bcc mercury; MACE-MPA-0 (machine-learned potential); V/N 30 Å³/atom [experiment: Hg (P21/c): volume 45.13 Å³/atom (diffraction)]
cubic NaTl (sodium thallide) (space group Fd3̄m, #227); DFT (PBEsol); V/N 26 Å³/atom [experiment: volume 26.19 Å³/atom (diffraction)]
tetragonal InAl₅Y₂ (space group I4/mmm, #139); r2SCAN meta-GGA; V/N 20 Å³/atom
MnFe6 (space group C2/m); MEAM (force field); V/N 12 Å³/atom
PbSb2O6 (space group P-31m); SevenNet-l3i5 (machine-learned potential); V/N 15 Å³/atom [experiment: volume 14.54 Å³/atom (diffraction)]
monoclinic AuPt₂ (space group C2/c, #15); r2SCAN meta-GGA; V/N 16 Å³/atom
cubic Cd₄TeSe₃ (space group P4̄3m, #215); DFT (PBE); V/N 31 Å³/atom
BiInSe2Te (space group R3m); PET-OMAD-S+D3(BJ) (machine-learned potential); V/N 26 Å³/atom
BaSrTi2O6 (space group Fm-3m); MACE-MPA-0 (machine-learned potential); V/N 13 Å³/atom
HgSn3 (space group P63/mmc); DFT (PBEsol); V/N 26 Å³/atom
orthorhombic Ti₂S₃O (space group Amm2, #38); SevenNet-l3i5 (machine-learned potential); V/N 17 Å³/atom
rhombohedral Zn₃Cd₂Se₂Te₃ (space group R3m, #160); MACE-MPA-0 (machine-learned potential); V/N 30 Å³/atom
tetragonal Nb₂SrBaO₆ (space group P4/mmm, #123); SevenNet-0 (machine-learned potential); V/N 14 Å³/atom
trigonal InScN₂ (space group P3m1, #156); DFT (PBEsol); V/N 15 Å³/atom
cubic aluminum antimonide; MACE-MPA-0 (machine-learned potential); V/N 30 Å³/atom [experiment: volume 28.86 Å³/atom (diffraction)]
rock-salt VC (space group Fm-3m); SevenNet-l3i5 (machine-learned potential); V/N 9 Å³/atom [experiment: volume 9.14 Å³/atom (diffraction)]
InGaAs2 (space group Cm); DFT (PBEsol); V/N 25 Å³/atom
orthorhombic Ti₂ZrHfO₈ (space group C222, #21); PET-MAD-S 1.6 (machine-learned potential); V/N 13 Å³/atom
monoclinic Al₂InSc₃N₆ (space group C2/m, #12); DFT (PBEsol); V/N 11 Å³/atom
tetragonal NiW (space group P4/mmm, #123); PET-OMat-S (machine-learned potential); V/N 13 Å³/atom
trigonal Ga₇AlAs₄Sb₄ (space group P3m1, #156); r2SCAN meta-GGA; V/N 26 Å³/atom
delta-Al₃Ni₂ (space group P3̄m1, #164); PET-OMat-S (machine-learned potential); V/N 14 Å³/atom
cubic magnesium stannide; PBE+D3(BJ); V/N 25 Å³/atom [experiment: volume 25.80 Å³/atom (diffraction)]
cubic InAlFe₆C₂ (space group Fm3̄m, #225); AM05; V/N 11 Å³/atom
trigonal Mo₃TiC₂N₂ (space group P3m1, #156); DFT (PBEsol); V/N 10 Å³/atom
rhombohedral LiBiO₃ (lithium bismuthate) (space group R3̄c, #167); SevenNet-0 (machine-learned potential); V/N 13 Å³/atom
cubic TiZrBa₂O₆ (space group Fm3̄m, #225); r2SCAN meta-GGA; V/N 14 Å³/atom
orthorhombic K₂S₃ (potassium trisulfide) (space group Cmc2₁, #36); SevenNet-l3i5 (machine-learned potential); V/N 29 Å³/atom [experiment: volume 27.08 Å³/atom (diffraction)]
SrBiS2F (space group P4/nmm); rev-vdW-DF2; V/N 23 Å³/atom [experiment: volume 22.98 Å³/atom (300 K, diffraction)]
BaSrHfTiO6 (space group F-43m); PW91; V/N 14 Å³/atom
Fe2P-type Pt2Ge (space group P-62m); r2SCAN meta-GGA; V/N 15 Å³/atom
cubic Zn₄TeS₃ (space group P4̄3m, #215); Stillinger-Weber (force field); V/N 22 Å³/atom